DFT results

At the MVS level, Co₃Zn intermetallic (P-6m2) shows a magnetic moment per atom of 1.31 μ_B/atom.

According to PBEsol, the potassium barium ruthenium oxide KBaRu₂O₆ (Pmmm) has a magnetic moment per atom of 0.23 μ_B/atom.

According to LC-ωPBE, Sr₂CoZnO₂Se₂ (P3m1) (-1.5% strain along [11-20], no Poisson relaxation) (remark: not the ground state) has a magnetic moment per atom of 0.38 μ_B/atom.

At the BEEF-vdW level, CeCuOS (P4/nmm) shows a magnetic moment per atom of 0.25 μ_B/atom.

At the r2SCAN level, MgPt₂Co intermetallic (C2/m) shows a magnetic moment per atom of 0.58 μ_B/atom.

At the LDA (VWN) level, L12 Ni₃Ga shows a magnetic moment per atom of 0.12 μ_B/atom. As measured, Ni3Ga (Pm-3m) has a saturation moment per atom of 0.122 μB (doped with 1 at.% Fe; printed per Fe atom, magnetization).

At the HISS level, HfFe₅ intermetallic (F-43m) (pressure: 5 GPa) shows a magnetic moment per atom of 2.02 μ_B/atom.

According to PBEsol, the zirconium molybdenum silicide ZrMoSi₆ (P4/mmm) (in the ZrMoAl₆ lattice) has a magnetic moment per atom of 0.05 μ_B/atom.

According to HISS, the ruthenium copper bismuth oxide RuCuBi₂O₆ (R3) (pressure: 2 GPa) (remark: not the ground state) has a magnetic moment per atom of 0.30 μ_B/atom.

At the BLYP level, CrRu intermetallic (Pm-3m) shows a magnetic moment per atom of 1.02 μ_B/atom.

According to optB86b-vdW, Mg₆NbV₂Pb₃ intermetallic (C2/m) (in the Mg₆Ti₂NbPb₃ lattice) has a magnetic moment per atom of 0.38 μ_B/atom.

At the AM05+SOC level, the barium ruthenium lead oxide BaRuPb₂O₆ (R-3) shows a magnetic moment per atom of 0.15 μ_B/atom.

According to HSE06, the barium lanthanum ruthenium oxide Ba₂LaRuO₆ (R-3) (ε_[11-20] = +1%, uniaxial) (remark: not the ground state) has a magnetic moment per atom of 0.30 μ_B/atom.

At the PBEsol level, HfV3O8 (Immm) shows a magnetic moment per atom of 0.25 μ_B/atom.

At the HSE06 level, Mn₂CoSn intermetallic (F-43m) (ε_[111] = +2.4%, uniaxial) shows a magnetic moment per atom of 2.29 μ_B/atom. Experiment gives unstrained Mn2CoSn (F-43m) a saturation moment per atom of 0.745 μB (polycrystal, 5 K, SQUID).

According to PBEsol+SOC, delafossite CuScO2 (R-3m) has a magnetic moment per atom of 0.28 μ_B/atom.

According to rMS-RPBEl, RuCo₃Ni₂ intermetallic (P3m1) has a magnetic moment per atom of 1.09 μ_B/atom.

According to AM05+SOC, the cerium cobalt silicide CeCoSi₂ (Cmcm) has a magnetic moment per atom of 0.11 μ_B/atom.

At the r2SCAN+rVV10 level, NiRe2O8 (P-3m1) (+3% biaxial strain in the (0001) plane, other dimensions held) shows a magnetic moment per atom of 0.18 μ_B/atom.

At the rVV10+SOC level, alpha-O shows a magnetic moment per atom of 1.00 μ_B/atom.

According to LDA, MoW2Co (Ama2) has a magnetic moment per atom of 0.14 μ_B/atom.

At the HSE06 level, BaSrCaFeO6 (F-43m) shows a magnetic moment per atom of 0.40 μ_B/atom.

At the PBEsol level, rhombohedral FeF₃ (R-3c) (remark: not the ground state) shows a magnetic moment per atom of 1.25 μ_B/atom.

According to LDA, MnNi7 (Fm-3m) (-2.25% biaxial strain in the (001) plane) has a magnetic moment per atom of 0.90 μ_B/atom.